Q: What does DFT-LDA give for h-BN (No. 194) (applied [11-20]–[0001] shear of +2.4%) (remark: doubtful: differences from other cells or methods may come from unequal k-meshes, smearings or other settings; without LO-TO splitting)?
A: The highest optical phonon frequency at Γ is 1378 1/cm.
As measured, unstrained BN (hexagonal, AA' stacking, P63/mmc) has a highest zone-centre phonon of 1366 cm⁻¹ (Raman spectroscopy).

Task: estimate the DFT (PBEsol) result for rhombohedral Mg-Rh-Ni compound Mg4Rh3Ni (No. 166).
Answer: room-temperature resistivity 5 micro-ohm cm

Task: estimate the MACE-MPA-0 (machine-learned potential) result for Sn2Si7C (R3m) (-0.75% biaxial strain in the (0001) plane).
Answer: volume per atom 21 Å^3/atom

Task: estimate the DFT (r2SCAN) result for NbW (Pm-3m).
Answer: electron-phonon mass enhancement parameter λ 0.276 and electron mean free path λ (300 K) 15.71 nm

Task: estimate the DFT (PBEsol) result for triclinic GeO7SiSnZr (No. 1) (remark: without LO-TO splitting).
Answer: highest optical phonon frequency at Γ 921 1/cm

Task: estimate the optB86b-vdW result for NbPt2S3Se3 (P3m1).
Answer: volume per atom 20 Å^3/atom

Q: What does SevenNet-0 (machine-learned potential) give for tetragonal AuIn3Sb2Te2 (No. 115)?
A: The bulk modulus B is 37 GPa.

Task: estimate the hybrid DFT (HSE06) result for orthorhombic ScGa2AlN4 (scandium gallium aluminum nitride) (No. 65).
Answer: conduction-band effective mass 0.23 m₀

Task: estimate the DFT (PBEsol) result for tetragonal Sc-Hf-Ti-In compound Sc4HfTiIn6 (No. 139).
Answer: θD^el 312.1 K

Q: What does DFT (r2SCAN) give for tetragonal YTi2AlC (yttrium titanium aluminum carbide) (No. 123)?
A: The volume per atom is 17 Å^3/atom.

Task: estimate the HISS result for rhombohedral Mg2CdZn2Te5 (magnesium cadmium zinc telluride) (No. 160).
Answer: volume per atom 32 Å^3/atom

Task: estimate the MS-PBEl result for cubic Ti-Ir-Co-Al compound TiIrCoAl (No. 216) (external pressure of 8 GPa).
Answer: theoretical bandgap 0.0 eV

Task: estimate the DFT (PBEsol) result for full-Heusler Ru2SiV (external pressure of 2.5 GPa) (remark: not the ground state).
Answer: net magnetization 0.2 μB per atom

Task: estimate the r2SCAN+rVV10 result for orthorhombic FeCoGe4 (iron cobalt germanide) (No. 65).
Answer: volume per atom 16 Å^3/atom

Q: What does DFT (PBEsol) give for rhombohedral Sr-Ca-Rh-Zn compound SrCaRh3Zn (No. 160)?
A: The electronic density of states near the Fermi level (within about 0.4 eV) is 0.881 states/eV per atom, the ω_max(Γ) of the simulation cell is 243.0 1/cm and the formation energy referenced to the R-3m phases of Sr2Rh3Zn and Ca2Rh3Zn is 8.261 meV atom⁻¹.

Task: estimate the DFT (r2SCAN) result for SrCd2Br5Cl (Cm) (remark: without LO-TO splitting).
Answer: highest optical phonon frequency at Γ 193 1/cm

Q: What does hybrid DFT (HSE06) give for trigonal Al4AsB2Sb5 (No. 156)?
A: The formation energy per atom is 0.0 eV per atom.

Task: estimate the hybrid DFT (HSE06) result for BaVNiP2 (I-4m2).
Answer: electronic density of states near the Fermi level (within about 0.2 eV) 0.161 states/eV per atom, spin polarization around the Fermi energy 67.31 % and largest local magnetic moment (spin contribution) 1.615 μ_B

Task: estimate the DFT (PBEsol) result for orthorhombic SnSe2 (tin selenide) (No. 20) (remark: without LO-TO splitting).
Answer: highest optical phonon frequency at Γ 244 1/cm

Q: What does DFT (r2SCAN) give for trigonal SSeZn2 (No. 156)?
A: The mean phonon thermal conductivity κph at a temperature of 300 K is 16.86 W/m·K, the basal-plane (⊥ c) lattice thermal conductivity at T = 300 K is 17.50 W/m·K, the c-axis phonon thermal conductivity κph at T = 300 K is 15.58 W/m·K and the average lattice thermal conductivity of the isotopically pure crystal at 300 K is 17.76 W/m·K.

Q: What does DFT (r2SCAN) give for monoclinic Cd2PdPtH8 (cadmium palladium platinum hydride) (No. 12)?
A: The electronic density of states near the Fermi level (within about 0.4 eV) is 0.055 states/eV per atom.

Q: What does DFT (PBEsol) give for tetragonal Co-Ni compound CoNi3 (No. 139)?
A: The bulk modulus B is 234 GPa.

Task: estimate the r2SCAN+D3(BJ) result for orthorhombic CLiNO (No. 63).
Answer: theoretical minimum direct band gap 5.221 eV

Q: What does DFT (PBEsol) give for hexagonal Ir-Zn compound IrZn2 (No. 189)?
A: The D_calc is 12.75 g/cm³, the average nearest-neighbor distance is 2.576 Å, the length of lattice vector a is 7.166 Å, the length of lattice vector c is 2.837 Å and the mean distance between the Zn site and its first-shell neighbors is 2.743 Å.

Q: What does DFT (PBEsol) give for hexagonal Y-Rh-Ga compound YRh2Ga3 (No. 191)?
A: The volume per atom is 17 Å^3/atom.

Q: What does DFT (r2SCAN) give for tetragonal Sr-Y-Cd compound SrYCd4 (No. 119)?
A: The volume per atom is 28 Å^3/atom.

Q: What does TASK give for CrWSi4 (F222)?
A: The electronic density of states near the Fermi level (within about 0.4 eV) is 0.216 states/eV per atom.

Q: What does DFT (PBEsol) give for HgZn3S2Se2 (Amm2)?
A: The conduction-band effective mass is 0.08 m₀.

Q: What does DFT (r2SCAN) give for PtAu4 (I4/m)?
A: The length of lattice vector a is 6.442 Å, the length of lattice vector c is 4.098 Å, the D_calc is 19.20 g/cm³, the average nearest-neighbor distance is 2.871 Å and the mean Pt–neighbor distance (12 nearest neighbors) is 2.882 Å.

Q: What does hybrid DFT (HSE06) give for Rb2NaInCl4 (P2/m) (on the lattice of Rb2NaInBr4)?
A: The theoretical bandgap is 4.1 eV.

Q: What does MACE-MPA-0 (machine-learned potential) give for YRhAuCd (Pmmm)?
A: The bulk modulus B is 96 GPa.

Q: What does hybrid DFT (HSE06) give for tetragonal Cu4ZrS4 (copper zirconium sulfide) (No. 121) ((110) in-plane biaxial strain of +1.6%, no out-of-plane cell relaxation)?
A: The theoretical bandgap is 2.9 eV.